Calculated properties

PET-MAD-S 1.6 (machine-learned potential) gives LuIn2Ge in P4/mmm (remark: without LO-TO splitting) a highest-frequency Γ mode without LO–TO splitting of 155 cm^-1.
GGA-PBEsol gives Cd2ZnTe3 in Imm2 (+1.5% uniaxial strain along [001]) a maximum distance from Zn to its first-shell neighbors of 2.661 Å and an average strain perpendicular to the loading direction of -0.582 %.
GGA-PBE predicts that InVC2 in P3m1 (P3m1 order with 20% unlike pairs) has a unit-cell parameter a of 3.509 Å, a lattice constant c of 10.53 Å, a volumetric mass density of 5.612 g/cm³ and a mean nearest-neighbor separation of 1.999 Å.
GGA-PBEsol gives CdHgZnTe3 in P3m1 (remark: without LO-TO splitting) a highest-frequency Γ mode without LO–TO splitting of 179 cm^-1.
r²SCAN gives tungsten mononitride in C2/m (remark: doubtful: it includes the strain energy of another functional's geometry) a relative energy E_rel (reference: P63mc structure) of 129.3 meV per atom.
MACE-MPA-0 (machine-learned potential) predicts that AuPd2NiSi4 in Pm has a cell volume per atom of 14.6 Å³/atom.
GFN1-xTB (tight binding) gives IrCo3Si4 in R3 (remark: without LO-TO splitting) a highest-frequency Γ mode without LO–TO splitting of 388 cm^-1.
LDA predicts that HfZrO4 in Pc (+1% biaxial strain in the (100) plane) has an effective mass of electrons of 1.21 mₑ.
GGA-PBE gives Na6TaNbO16 in C2 a volumetric mass density of 3.535 g/cm³, a mean nearest-neighbor separation of 1.775 Å, a unit-cell parameter a of 10.20 Å, a unit-cell parameter b of 6.231 Å, a lattice constant c of 10.20 Å and a β angle of the conventional unit cell of 104.7 deg.
LDA gives WTi3Se4Te4 in P3m1 (on the lattice of WMo3Se4Te4) an electronic density of states near the Fermi level (within about 0.4 eV) of 0.670 states/eV per atom.
GGA-PBE gives cadmium silicon diarsenide in I-42d (on the lattice of ZnSiAs2) (remark: without LO-TO splitting) a highest-frequency Γ mode without LO–TO splitting of 419 cm^-1.
r²SCAN gives Hg2SnF6 in P-31m a cell volume per atom of 16.6 Å³/atom.
GGA-PBE gives SmAgGa3 in I-4m2 (on the lattice of SmCuGa3) a mean nearest-neighbor separation of 2.638 Å and an average distance from the Ag site to its 4 nearest neighbors of 2.578 Å.
GGA-PBE predicts that Si2CO6 in C2 has a bulk modulus B0 of 81 GPa.
GW (G0W0@PBE) predicts that B2 potassium bromide has a theoretical direct band gap of 6.814 eV. In experiments on KBr (Fm-3m), the band gap is 7.4 eV.
MACE-MPA-0 (machine-learned potential) predicts that Hf3NiSi4 in Pm has a bulk modulus B0 of 145 GPa.
GGA-PBE gives Li4SrSe2Br2 in P4/mmm an effective mass of electrons of 0.66 mₑ.
r²SCAN gives MgCu2-type ZrV2 (-1.2% biaxial strain in the (001) plane) a softest optical mode frequency at q = 0 (negative if unstable) of -55.76 cm^-1.
LDA gives BaMnSO2 in P4/mmm a maximum site-projected spin moment of 2.406 Bohr magnetons.
r²SCAN gives HfSi4CGe4 in R3m a cell volume per atom of 19.3 Å³/atom.
GGA-PBE gives rock-salt hafnium(III) nitride in Fm-3m an electronic density of states near the Fermi level (within about 0.2 eV) of 0.298 states/eV per atom, an average Fermi velocity of 11.15 10⁵ m/s, a GH of 155.6 GPa, a VRH-averaged elastic modulus E of 392.1 GPa, an elastic stiffness coefficient c11 of 599.3 GPa and an elastic stiffness coefficient c12 of 109.2 GPa. In experiments on it, the shear modulus is 202 GPa (cubic), the Young's modulus is 530 GPa (fcc), the C11 is 679 GPa (295 K, neutron scattering) and the C12 is 119 GPa (rock salt).
GGA-PBE gives B1 chromium(III) nitride (remark: not the ground state) an electronic density of states near the Fermi level (within about 0.2 eV) of 1.143 states/eV per atom, an average Fermi velocity of 2.146 10⁵ m/s, a spin polarization P close to the Fermi level of 72.23 %, a GH of 104.1 GPa, a VRH-averaged elastic modulus E of 266.3 GPa and an elastic stiffness coefficient c11 of 371.9 GPa. As measured, it has a Young's modulus of 400 GPa (B1-NaCl). As measured, CrN (Fm-3m) has a C11 of 540 GPa (film, X-ray diffraction strain analysis of a polycrystalline coating).
GFN1-xTB (tight binding) gives SnSi4Ge5 in Imm2 (-2% biaxial strain in the (001) plane) a theoretical energy band gap of 0.00 eV.
SevenNet-0 (machine-learned potential) gives CuO in Cmce (remark: doubtful: it includes the strain energy of another functional's geometry) a formation energy from the elements of -0.48 eV atom⁻¹. Measurements on CuO (tenorite, C2/c) find a formation enthalpy of -157.3 kJ/mol (298 K).
GGA-PBEsol gives ordered InAs0.75Sb0.25 in Cm (+0.8% uniaxial strain along [100]) a cell volume per atom of 29.9 Å³/atom.
GGA-PBE gives hafnium germanate in P-4m2 (on the lattice of HfTiO4) a mean nearest-neighbor separation of 1.976 Å and an average distance from the Ge site to its 4 nearest neighbors of 1.954 Å.
r²SCAN predicts that Cu2MgSiS4 in P-3m1 has an electronic density of states near the Fermi level (within about 0.2 eV) of 0.400 states/eV per atom.
GGA-PBEsol predicts that In3AsSb2 in P3m1 (+0.5% biaxial strain in the (0001) plane) has an ε⊥ (normal to the (0001) plane) of -0.311 %.
HSE03 predicts that elemental silicon-I has a theoretical direct band gap of 3.153 eV. When it is measured, the smallest direct gap is 3.4 eV (diamond, approximate).
GGA-PBEsol gives Pb2SbVO6 in Pmm2 a unit-cell parameter a of 4.049 Å, a unit-cell parameter b of 7.983 Å, a lattice constant c of 4.093 Å, a volumetric mass density of 8.574 g/cm³, a mean nearest-neighbor separation of 2.038 Å and a shortest O–X distance (X in the first shell) of 1.761 Å.
r²SCAN predicts that HfCo2 in Fd-3m (remark: doubtful) has a bulk modulus B0 of 184 GPa. In the lab, it shows a bulk modulus of 167 GPa.
GGA-PBE gives spinel iron thiochromite in Fd-3m (-1% biaxial strain in the (001) plane) (remark: not the ground state) a cell volume per atom of 17.6 Å³/atom. As measured, unstrained FeCr2S4 (Fd-3m) has a volume of 17.83 Å³/atom (diffraction).